First-principles data

## Mo2S2SeTe (P3m1)
rVV10 results
lattice constant a: 3.343 Å
lattice constant c: 13.08 Å
density: 6.069 g/cm³
mean distance to the nearest neighbour: 2.521 Å
shortest distance from Se to its first shell of neighbours: 2.574 Å
longest distance from Se to its first shell of neighbours: 2.574 Å

## hafnium(IV) oxide (Pca2<sub>1</sub>), +1% uniaxial strain parallel to [100]
DFT (PBEsol) results
lattice constant a: 5.257 Å
lattice constant b: 4.982 Å
lattice constant c: 5.011 Å
density: 10.65 g/cm³
mean distance to the nearest neighbour: 2.053 Å
shortest distance from Hf to its first shell of neighbours: 2.025 Å
lab value: unstrained HfO2 (tetragonal, P42/nmc): density 10 g/cm³

## ordered Sn<sub>0.25</sub>Si<sub>0.75</sub>C (P-43m), P = 12 GPa
DFT (PBEsol) results
lattice constant a: 4.441 Å
density: 4.758 g/cm³
mean distance to the nearest neighbour: 1.903 Å
shortest distance from Si to its first shell of neighbours: 1.879 Å
longest distance from Si to its first shell of neighbours: 1.879 Å
change in volume: -5.325 %

## Zr<sub>6</sub>CN<sub>5</sub> (C2/m)
DFT (PBEsol) results
lattice constant a: 5.604 Å
lattice constant b: 9.700 Å
lattice constant c: 5.604 Å
density: 7.275 g/cm³
mean distance to the nearest neighbour: 2.276 Å
β of the conventional cell: 109.4 °

## SrVGe2O7 (Cmcm)
PBE+U results
lattice constant a: 5.528 Å
lattice constant b: 15.59 Å
lattice constant c: 7.343 Å

## gallium monoselenide, sheet
DFT (PBEsol) results
lattice constant a: 3.752 Å
mean distance to the nearest neighbour: 2.455 Å
height between the outermost atoms: 4.810 Å
shortest distance from Se to its first shell of neighbours: 2.469 Å
longest distance from Se to its first shell of neighbours: 2.469 Å

## MoReS<sub>2</sub>Se<sub>2</sub> (P3m1)
PBE+D3(BJ) results
lattice constant a: 3.223 Å
lattice constant c: 24.53 Å
density: 7.587 g/cm³
mean distance to the nearest neighbour: 2.448 Å

## ordered AlAs<sub>0.2</sub>Sb<sub>0.8</sub> (R3m), under biaxial strain of -1% in the (0001) plane
DFT (PBEsol) results
lattice constant a: 4.252 Å
lattice constant c: 52.91 Å
density: 4.190 g/cm³
mean distance to the nearest neighbour: 2.592 Å
shortest distance from Al to its first shell of neighbours: 2.469 Å
longest distance from Al to its first shell of neighbours: 2.667 Å

## Gd<sub>3</sub>Pt<sub>4</sub>Ge<sub>6</sub> (P2<sub>1</sub>/m)
PBE+U results
lattice constant a: 8.836 Å
lattice constant b: 4.402 Å
lattice constant c: 13.33 Å
β of the conventional cell: 99.50 °

## BaY<sub>2</sub>Zr (P-6m2)
DFT (PBEsol) results
lattice constant a: 3.530 Å
lattice constant c: 11.80 Å
density: 5.296 g/cm³
mean distance to the nearest neighbour: 3.328 Å

## LaNi<sub>2</sub>Ge<sub>2</sub> (I4/mmm), P = 8 GPa
DFT-LDA results
lattice constant a: 4.058 Å
lattice constant c: 9.461 Å
density: 8.558 g/cm³
mean distance to the nearest neighbour: 2.473 Å
mean distance from the Ni site to its 4 nearest neighbours: 2.312 Å
lab value: LaNi2Ge2 (ThCr2Si2-type body-centred tetragonal, I4/mmm) at ambient pressure: a = 4.186, c = 9.904 Å (300 K, powder XRD)

## InAl<sub>4</sub>P<sub>2</sub>As<sub>3</sub> (R3m), -1% uniaxial strain parallel to [0001]
DFT (PBEsol) results
lattice constant a: 4.018 Å
lattice constant c: 48.79 Å
density: 3.721 g/cm³
mean distance to the nearest neighbour: 2.427 Å
shortest distance from P to its first shell of neighbours: 2.362 Å
longest distance from P to its first shell of neighbours: 2.531 Å